First-principles data

[PBE+D3(BJ)] Pd3P2S8 (space group P-3m1), -1.5% biaxial strain in the (0001) plane: electron effective mass = 1.05 electron masses
[MACE-MPA-0 (machine-learned potential)] Bi₂Sb (space group C2/m, #12), uniaxially strained by +2% along [001]: energy relative to the unstrained cell = 0.305 meV/atom, uniaxial stress, positive in tension = 0.132 GPa
[DFT (LDA)] PtTe₂ (space group P3̄m1, #164): volume = 24 Å³ per atom; vs lab value: volume = 24.43 Å³/atom (diffraction)
[rigid-ion Morse (force field)] spinel ZnCr₂O₄ (remark: not the ground state): volume = 10 Å³ per atom; vs lab value: volume = 10.32 Å³/atom (298 K, diffraction)
[MACE-MPA-0 (machine-learned potential)] LuBi₂N₃ (space group Immm, #71): formation energy = -0.1 eV per atom
[PET-MAD-S 1.6 (machine-learned potential)] Ta2CSi (space group Pmm2) (remark: without LO-TO splitting): highest zone-center phonon = 549 cm⁻¹
[DFT (r2SCAN)] K2CrO4 (space group Cmcm), on the lattice of Ag2CrO4: calculated band gap = 3.3 eV
[DFT (r2SCAN)] CdZn2SeTe2 (space group Cm): volume = 29 Å³ per atom
[BLYP] SnSi₂O₆ (space group C222, #21): electron effective mass = 0.74 electron masses
[WC] BaB₂ZrO₆ (space group R3̄, #148): volume = 13 Å³ per atom; vs lab value: BaB2ZrO6 (R3c): volume = 13.07 Å³/atom (diffraction)
[PBE+D3(BJ)] La₂Se₃ (space group R3̄m, #166): lattice constant a = 4.420 Å, lattice constant c = 28.27 Å, density = 5.359 g/cm³, mean distance to the nearest neighbour = 2.934 Å; vs lab value: La2Se3 (I-43d): density = 6.32 g/cm³
[SevenNet-l3i5+D3(BJ) (machine-learned potential)] CsK₃Cl₄ (space group R3̄m, #166): volume = 33 Å³ per atom